Computed values

monoclinic HfNbCN (No. 10) by GGA-PBE -> D(E) averaged from about 0.4 eV below to about 0.4 eV above E_F 0.326 states/eV per atom
orthorhombic manganese tetraboride (No. 71), AFM, alternating (110) planes by GGA-PBE -> D(E) averaged from about 0.4 eV below to about 0.4 eV above E_F 0.304 states/eV per atom, largest atomic spin magnetic moment 0.000 μB
monoclinic Hf3MoTi2N6 (No. 12) by GGA-PBEsol -> D(E) averaged from about 0.4 eV below to about 0.4 eV above E_F 0.422 states/eV per atom
orthorhombic Pt2NiAg2Cu7 (No. 47), (001) plane strained biaxially by -1.2% by GGA-PBE (remark: doubtful) -> D(E) averaged from about 0.4 eV below to about 0.4 eV above E_F 0.469 states/eV per atom
trigonal Ag5Cu2Al5 (No. 156) by DFT-LDA -> D(E) averaged from about 0.4 eV below to about 0.4 eV above E_F 0.318 states/eV per atom
orthorhombic NbRu2IrO8 (No. 35) by GGA-PBE -> D(E) averaged from about 0.4 eV below to about 0.4 eV above E_F 0.478 states/eV per atom
brunogeierite (GeFe2O4) by revPBE -> D(E) averaged from about 0.4 eV below to about 0.4 eV above E_F 0.487 states/eV per atom, spin polarization near the Fermi level -98.93 %, largest atomic spin magnetic moment 3.588 μB; vs expt.: ordered moment = 3 μB (for Fe, give or take 0.1, in a non-coplanar order with six propagation vectors, by neutron diffraction, on a single crystal)
cubic Ag6SbAsO8 (No. 195) by GGA-PBEsol -> D(E) averaged from about 0.4 eV below to about 0.4 eV above E_F 0.368 states/eV per atom
orthorhombic W3SnS4Se4 (No. 25) by PBE+D3(BJ) -> D(E) averaged from about 0.4 eV below to about 0.4 eV above E_F 0.229 states/eV per atom
monoclinic Si8C5Ge3 (No. 6), P = 5 GPa by GGA-PBE -> D(E) averaged from about 0.4 eV below to about 0.4 eV above E_F 0.185 states/eV per atom
trigonal NbWAl2N4 (No. 156) by GGA-PBEsol -> D(E) averaged from about 0.4 eV below to about 0.4 eV above E_F 0.548 states/eV per atom
trigonal Sb4NCl (No. 156) by rev-vdW-DF2 -> D(E) averaged from about 0.4 eV below to about 0.4 eV above E_F 0.355 states/eV per atom